Simulation summary

| Compound | Symmetry | System | Theory | Result | experiment |
|---|---|---|---|---|---|
| ordered Ge0.5Si0.5O2 | P-42_1m, no. 113 | +1.6% biaxial strain in the (100) plane | GW (G₀W₀@PBE) | calculated smallest direct gap 5.120 eV | - |
| ZnHgMgTe3 | Imm2, no. 44 | +1.8% shear strain between [010] and [001] | HSE06 | calculated smallest direct gap 1.479 eV; hole mass (harmonic mean over directions) 0.265 m_e; energy relative to the unstrained cell 0.747 meV/atom; shear stress 0.405 GPa | - |
| PbCdF6 | R-3, no. 148 | - | DSH | calculated smallest direct gap 5.743 eV | - |
| ordered BaCaZnAs0.5P0.5Bi | Cm, no. 8 | at 6 GPa | MN12-SX | calculated smallest direct gap 0.900 eV | - |
| VNbSc2O8 | Amm2, no. 38 | - | PBEsol | calculated smallest direct gap 3.242 eV | - |
| NaBrF2 | R-3m, no. 166 | - | PBEsol | calculated smallest direct gap 1.564 eV | - |
| BiOF | R-3m, no. 166 | - | DD-r2SCANH | calculated smallest direct gap 4.932 eV | BiOF (P4/nmm): band gap 3.4 eV |
| Bi2SeO6 | Cmce, no. 64 | on the lattice of Bi2TeO6 | HSE06 | calculated smallest direct gap 1.922 eV; median energy of the optical transitions 7.480 eV | - |
| Al2BaGeO6 | R-3, no. 148 | - | DD-r2SCANH | calculated smallest direct gap 7.494 eV | - |
| SnHfPb2O6 | P4/mmm, no. 123 | - | evGW@r2SCAN | calculated smallest direct gap 3.000 eV; median energy of the optical transitions 7.041 eV | - |
| cubic perovskite TaKO3 | - | - | vdW-DF2 | calculated smallest direct gap 2.756 eV | smallest direct gap 4.15 eV (295 K, spectroscopic ellipsometry) |
| WCl6 | P-31m, no. 162 | - | GW (G₀W₀@HSE06) | calculated smallest direct gap 3.530 eV | - |
| Al3Ga4NP6 | R3m, no. 160 | - | evGW0@r2SCAN | calculated smallest direct gap 1.430 eV | - |
| La6O6SeS2 | P-31m, no. 162 | on the lattice of Yb6O6SeS2 | LAK | calculated smallest direct gap 3.617 eV | - |
| ordered KSn2Se0.5S3.5 | P1, no. 1 | - | HSE06 | calculated smallest direct gap 2.886 eV | - |
| ordered W0.25Mo0.75S1.5Se0.5 | Imm2, no. 44 | at 1 GPa | rev-vdW-DF2 | calculated smallest direct gap 1.167 eV | - |
| V2ZnO6 | C2, no. 5 | -2% uniaxial strain along [100] | DD-r2SCANH | calculated smallest direct gap 4.665 eV | unstrained V2ZnO6 (C2/m): smallest direct gap 2.6 eV (powder, diffuse reflectance) |
| ordered ZnTe0.375Se0.625 | Cm, no. 8 | - | GW (G₀W₀@r2SCAN) | calculated smallest direct gap 2.025 eV | - |
| ordered PbS0.4Se0.2Te0.4 | I4mm, no. 107 | +1.6% biaxial strain in the (110) plane | PBEsol | calculated smallest direct gap 0.556 eV | - |
| SnGe3Si6 | R3m | - | HISS | calculated smallest direct gap 1.112 eV | - |
| BaHOBr | P6_3mc, no. 186 | on the lattice of SrHOBr | HSE12 | calculated smallest direct gap 6.730 eV | - |
| Hf2In2O7 | C2/m, no. 12 | on the lattice of Ga2Hf2O7 | evGW0@PBEsol | calculated smallest direct gap 3.195 eV | - |
| SrPbMgH6 | P3m1 | on the lattice of BaSrMgH6 | N12 | calculated smallest direct gap 2.406 eV | - |
| Al2LuMg3N3O3 | C2/m, no. 12 | - | HISS | calculated smallest direct gap 4.955 eV; hole mass (harmonic mean over directions) 0.453 m_e | - |